First-principles data

With r²SCAN, we obtain for ordered Ba₁.₅Sr₀.₅SnS₄ [#5] a hole effective mass (harmonic mean over directions) of 0.788 mₑ, an ω_max(Γ) of the simulation cell of 354.7 cm⁻¹ and a Sr₂SnS₄–Ba₂SnS₄ mixing energy (Ama2 endmembers as reference) of -1.281 meV atom⁻¹.
With r²SCAN, we obtain for Zr₃FeO [#221] (constrained to the Zr₃TiO lattice) a lowest zone-centre optic mode frequency (negative when imaginary) of 115.6 cm⁻¹.
Calculations on SrAu₂Zn₂ [#139] with PBEsol yield a ΔEf of -0.5 eV atom⁻¹.
Calculations on V₂Ru [#123] with PBEsol yield a stiffness matrix element C33 of 421.7 GPa, a stiffness matrix element C44 of 76.87 GPa, a Hill-averaged Poisson ratio of 0.335, a longitudinal wave speed cL in a polycrystal of 6.619 km s⁻¹, a vt (polycrystal) of 3.294 km s⁻¹ and a Debye temperature (elastic) of 468.3 K.
Calculations on Ca₄LaYN₄ [#10] with LDA yield a density of states within about 0.4 eV of the Fermi energy of 0.213 states/eV per atom.
With r2SCAN+SOC, we obtain for Sr₂Ca₂Pb₂P₂BiSb [#8] a ΔEf of -0.8 eV atom⁻¹.
With DD-RSH-CAM, we obtain for Ca₂P₂O₇ [#12] a calculated minimum direct energy gap of 9.934 eV.
With HSE06+D3(BJ), we obtain for YBiO2I2 [P4mm] (+3% biaxial strain in the (001) plane) a calculated minimum direct energy gap of 2.833 eV, a strain energy per atom of 18.02 meV atom⁻¹ and an average in-plane stress (σxx + σyy)/2 (tensile > 0) of 4.050 GPa.
Calculations on TaPt₂S₃Se₃ [#156] (uniaxial [1-100] strain of -1.6%) with rVV10 yield a density of states within about 0.2 eV of the Fermi energy of 0.272 states/eV per atom, a strain energy per atom of 1.910 meV atom⁻¹ and a uniaxial tensile stress (negative in compression) of -1.831 GPa.
Calculations on CuSiAsS [R3m] with TASK yield a calculated minimum direct energy gap of 1.120 eV.
Calculations on YRuIr [Imma] (-1.5% biaxial strain in the (001) plane) with PET-OMAD-S (machine-learned potential) yield a lowest zone-centre optic mode frequency (negative when imaginary) of 75.73 cm⁻¹.
Calculations on ordered In₀.₄Ga₀.₆P₀.₈Sb₀.₂ [#160] with PET-MAD-S 1.6 (machine-learned potential) yield a ΔEf of -0.3 eV atom⁻¹.
With rVV10, we obtain for AuPS₂ [#6] ((100) plane strained biaxially by +2%) a mean atomic volume of 23 Å3/atom.
Calculations on Pt2AgB [P-3m1] with PBEsol yield an intrinsic resistivity at 300 K of 17 μΩ cm.
Calculations on Y₃Al₄Ge₂ [#189] with LAK yield a mean atomic volume of 21 Å3/atom.
With LDA, we obtain for WO₂ [#225] ((001) plane strained biaxially by -0.5%) a density of states within about 0.2 eV of the Fermi energy of 1.335 states/eV per atom, a mean carrier speed at the Fermi energy of 2.143 10⁵ m/s, a strain energy per atom of -0.064 meV atom⁻¹ and an average in-plane stress (σxx + σyy)/2 (tensile > 0) of 0.237 GPa.
Calculations on CaMnSi₂O₆ [#148] (uniaxial [11-20] strain of -2%) with HSE06 yield a c lattice constant of 16.11 Å, a volumetric mass density of 3.225 g/cm3, a mean nearest-neighbour distance of 1.708 Å, a minimum first-shell coordination distance d_min of Ca of 2.343 Å, a maximum distance from Ca to its first-shell neighbors of 2.369 Å and an average lateral strain of 0.745 %. Measurements on unstrained CaMnSi2O6 (johannsenite, C2/c) find a density of 3.522 g/cm³ (from X-ray cell).
With PBEsol, we obtain for TaNiP [#194] a density of states within about 0.2 eV of the Fermi energy of 0.332 states/eV per atom, an isotropic shear modulus μ (Hill approximation) of 98.51 GPa, a polycrystalline Young's modulus (Hill) of 260.3 GPa, a stiffness matrix element C11 of 401.0 GPa, a stiffness matrix element C12 of 242.0 GPa and a stiffness matrix element C13 of 159.2 GPa.
Calculations on RuSi [#62] with r²SCAN (remark: without LO-TO splitting) yield a maximum zone-center phonon frequency (no LO-TO splitting) of 428 cm⁻¹.
With r²SCAN, we obtain for B2 RuAl [Pm-3m] (-3.6% uniaxial strain along [001], other dimensions held) an intrinsic resistivity at 300 K of 6 μΩ cm. Experimentally, unstrained RuAl (Pm-3m) has a resistivity of 14.3 μΩ cm (polycrystal, 300 K, van der Pauw).
With MACE-MPA-0 (machine-learned potential), we obtain for ordered Cs₀.₅Rb₀.₅CaSb [#99] a mean atomic volume of 42 Å3/atom.
Calculations on Ca₂Si [#225] with HISS yield a calculated minimum direct energy gap of 1.280 eV. Experiment gives Ca2Si (Pnma) a band gap of 0.9 eV (298 K, from conductivity slope or optical absorption edge, not stated which).
With HISS, we obtain for NaLi3B2F10 [C2/m] (+0.5% biaxial strain in the (001) plane) (remark: without LO-TO splitting) a maximum zone-center phonon frequency (no LO-TO splitting) of 1132 cm⁻¹.
With LDA, we obtain for Sr₂TeBr₂ [#166] (uniaxial [0001] strain of +2.25%) a calculated band gap of 2.5 eV.